Calculated properties

We ran DFT-PBEsol on CuAg2FrS2 [C2/m, monoclinic] and found that its volume per atom is 29.7 Å3/atom. We ran r2SCAN+rVV10 on the (010) face of La4N2O3 [C2/m, monoclinic] (5.5 Å thick) and found that its conduction band minimum below the vacuum level is 1.81 eV. We ran DFT-PBEsol on a neutral O interstitial in PtPd4Ni4 [I4/mmm] (27-atom cell, from the pure elements) and found that its energy of formation is 0.71 eV. We ran DFT-PBEsol on ScAgGa [P-62m] and found that its volume per atom is 17.8 Å3/atom. We ran MS-PBEl on the (110) surface of PbZrO3 [P21/c] (8.7 Å film) and found that its valence band maximum below the vacuum level is 4.86 eV. We ran r2SCAN+rVV10 on a neutral Te vacancy (site 6 of 8) in BiSn2Sb3Te8 [Cm, monoclinic] (42-atom host supercell) and found that its mean radial displacement of the defect's first coordination shell (positive outward) is -0.070 Å and its maximum atomic displacement in the host lattice is 0.338 Å. When an Al-on-Si substitution in Ni2NpSi2 [I4/mmm, tetragonal] (substitution level 1/16) is calculated with DFT-PBEsol, the substitution energy is 1.18 eV. We ran SevenNet-0 (machine-learned potential) on the (100) face of perovskite zinc metagermanate [Pnma, orthorhombic] (10.1 Å thick) and found that its surface energy γ is 0.70 J m⁻². When a neutral Au vacancy in In3AgAu3Pd2 [P-62m, hexagonal] (pure-element reservoirs, 27-atom supercell) is calculated with hybrid DFT (HSE06) (remark: doubtful: it includes the strain energy of another functional's geometry), the energy of formation is 0.34 eV. When K2IrO4 [C2/m] is calculated with DFT-PBEsol (remark: without LO-TO splitting), the highest optical phonon frequency at Γ is 754 1/cm. We ran DFT (r2SCAN) on ZnHg2CdTe4 [Cm, monoclinic] and found that its volume per atom is 33.7 Å3/atom. We ran WC on a Mn-on-Rh substitution in RhAgCaH6 [F-43m, cubic] (substitution level 1/4) and found that its M_tot per cell is 2 Bohr magnetons and its largest on-site spin moment is 1.932 Bohr magnetons. We ran hybrid DFT (HSE06) on a neutral Cd-on-Zn antisite (site 1 of 2) in MgCdZn2Te4 [I-4] (40-atom cell) and found that its calculated widest DOS gap near the Fermi level EF is 2.291 eV and its calculated HOMO-LUMO energy gap ΔEHL is 2.291 eV. When a sheet of Ge2Bi2Se5 [P-3m1] (1 layer) is calculated with rSCAN (remark: doubtful: it includes the strain energy of another functional's geometry), the formation energy from the elements is -0.29 eV atom⁻¹. We ran HISS on the (100) face of TiCaN2 [Pmmn, orthorhombic] (9.0 Å thick) and found that its calculated smallest direct gap is 3.229 eV. We ran r2SCAN+SOC on a neutral C interstitial defect in Bi5Ba8Te [I-4, tetragonal] (28-atom host supercell) (remark: doubtful: the average over energy may be far from the value at the Fermi level itself, and can even change the other way) and found that its density of states within about 0.4 eV of the Fermi energy is 0.340 states/eV per atom. When the (110) face of Sn6In5 [C2/m, monoclinic] (5.4 Å thick) is calculated with DFT (LDA) (remark: doubtful: it includes the strain energy of another functional's geometry), the surface energy γ is 0.46 J m⁻². When Ni4Y2GeSb3 [P-4m2, tetragonal] is calculated with SCAN+rVV10, the density of states within about 0.4 eV of the Fermi energy is 0.458 states/eV per atom. When Bi substituting for Sn (site 1 of 3) in Sn3Ge5 [Pmm2] (1 in 12) is calculated with DFT (r2SCAN), the substitution energy is 0.94 eV. When the (11-20) face of PdBa2Se [R-3m, rhombohedral] (9.1 Å thick) is calculated with DFT (r2SCAN), the surface energy γ is 0.60 J m⁻². We ran r2SCAN+SOC on the (11-20) face of GaHf2N [R-3m, rhombohedral] (9.5 Å thick) (remark: doubtful: it includes the strain energy of another functional's geometry) and found that its surface energy γ is 1.98 J m⁻². When In5Zr4Sc [P4/mmm, tetragonal] is calculated with HSE03, the density of states within about 0.2 eV of the Fermi energy is 0.612 states/eV per atom. When the (11-20) surface of InAl2NAs2 [P3m1] (3.9 Å film) is calculated with N12-SX, the conduction band minimum below the vacuum level is 3.10 eV. We ran DFT-PBEsol on Cl substituting for Br in vacancy-ordered double perovskite Cs2TeBr6 [Fm-3m] (1 in 24) and found that its calculated widest DOS gap near the Fermi level EF is 1.895 eV and its calculated HOMO-LUMO energy gap ΔEHL is 1.895 eV. As measured, undoped Cs2TeBr6 (Fm-3m) has an optical gap of 1.9 eV (powder, absorption edge). When the (001) face of Au2BaSiSe4 [I222, orthorhombic] (12.4 Å thick) is calculated with hybrid DFT (HSE06), the valence band maximum below the vacuum level is 5.66 eV. We ran PET-OMat-S (machine-learned potential) on Fe8Ir [I4/mmm, tetragonal] and found that its arithmetic mean of the Voigt and Reuss shear moduli is 94.31 GPa, its modulus of elasticity (Hill average) is 173.6 GPa, its second-order elastic constant C11 is 218.3 GPa, its second-order elastic constant C12 is -89.76 GPa, its second-order elastic constant C13 is 21.89 GPa and its second-order elastic constant C33 is 104.7 GPa. When the (100) face of InTlF3 [I4/mmm, tetragonal] (8.6 Å thick) is calculated with hybrid DFT (HSE06), the surface energy γ is 0.23 J m⁻². When RuLa5Se4 [I4/m, tetragonal] is calculated with hybrid DFT (HSE06), the calculated energy band gap is 0.00 eV. When the (010) face of YBaNO [Pca21, orthorhombic] (8.4 Å thick) is calculated with r2SCAN+rVV10, the surface energy γ is 0.50 J m⁻². We ran r2SCAN+D3(BJ) on the (100) surface of YVGe [P4/nmm] (9.6 Å film) (remark: doubtful) and found that its surface energy γ is 1.93 J m⁻². When the (010) surface of In2S3 [Fddd] (5.4 Å film) is calculated with DFT-PBEsol, the valence band maximum below the vacuum level is 6.27 eV. When BiAgBaTe3 [P21/m, monoclinic] is calculated with DFT (r2SCAN), the conduction-band effective mass is 0.25 m0.